Simulation summary

Crystal & Symmetry & Case & Theory & Remark & Result & observed \\
\hline
SnGeO4 & P21/c & (001) surface, 10.2 Å film & PBE & doubtful: this method may have relaxed the cell to another structure than the given one & electron affinity 6.4 eV & - \\
SrMn2As2 & P-3m1 & (11-20) surface, 4.0 Å film & r2SCAN & not the ground state & magnetic moment 1.6 μB per atom & - \\
C₃GeSi₃Sn & P3m1 & (112̄0) surface, 8.3 Å thick & LDA & - & surface energy 1.1 J/m² & - \\
C15 LaRu₂ & - & Cu_Ru, 1 in every 16 substituted & AM05 & doubtful: it includes the strain energy of another functional's geometry & substitution energy -0.6 eV & - \\
molybdenum chromium boride MoCrB₄ & R3̄m & - & LDA & - & density of states within about 0.4 eV of the Fermi level 0.363 states/eV per atom & - \\
CoGa2O4 & Fd-3m & neutral Ga vacancy, 28-atom cell & revPBE & doubtful & net spin moment of the cell 0.013 μB; largest spin moment on one atom 2.831 μB & - \\
stishovite (silica) & P4₂/mnm & - & SevenNet-l3i5+D3(BJ) (machine-learned potential) & - & volume 8 Å³ per atom & volume 7.76 Å³/atom (diffraction) \\
CoNi2 & P-3m1 & (0001) surface, 18.0 Å film & r2SCAN & doubtful: it includes the strain energy of another functional's geometry & surface energy 1.9 J/m² & - \\